First-principles data

- rhombohedral cobalt tin sulfide Co$_3$Sn$_2$S$_2$ [R$\bar{3}$m, No. 166]: BEEF-vdW net spin moment 0.14 Bohr magnetons per atom; vs experiment: saturation moment per atom = 0.1412 μB (single crystal, 50 K, saturation magnetisation from M-H loop)
- tetragonal TiRh: DFT (PBEsol) net spin moment 0.00 Bohr magnetons per atom
- Ce3Ga3Ge2O10S3 [P-62c]: DFT-LDA net spin moment 0.14 Bohr magnetons per atom
- cubic Eu [Im$\bar{3}$m, No. 229]: BEEF-vdW (remark: in its own antiferromagnetic order) net spin moment 0.00 Bohr magnetons per atom
- EuZnGeS4 [Fddd]: DFT (r2SCAN) net spin moment 0.50 Bohr magnetons per atom
- Ti$_2$AlC MAX phase: HSE06+D3 net spin moment 0.00 Bohr magnetons per atom
- orthorhombic lanthanum nickel boride LaNi$_{12}$B$_6$ [Cmc2$_1$, No. 36]: LAK net spin moment 0.00 Bohr magnetons per atom
- L21 Mn$_2$VGa: r²SCAN+D4 net spin moment 1.10 Bohr magnetons per atom; vs experiment: net moment = 0.47 μB/atom (at 5 K, on a polycrystal)
- Sr2(VO)3(SeO3)5 [Pnma]: r²SCAN+D4 (remark: in its own antiferromagnetic order) net spin moment 0.00 Bohr magnetons per atom
- Eu3S4 [I-43d]: DFT (r2SCAN) net spin moment 2.71 Bohr magnetons per atom
- cubic copper cadmium titanium oxide Cu$_3$CdTi$_4$O$_{12}$ [Im$\bar{3}$, No. 204]: PBE0 (remark: in its own antiferromagnetic order) net spin moment 0.00 Bohr magnetons per atom
- chalcocyanite (CuSO$_4$): SCAN (remark: in its own antiferromagnetic order) net spin moment 0.00 Bohr magnetons per atom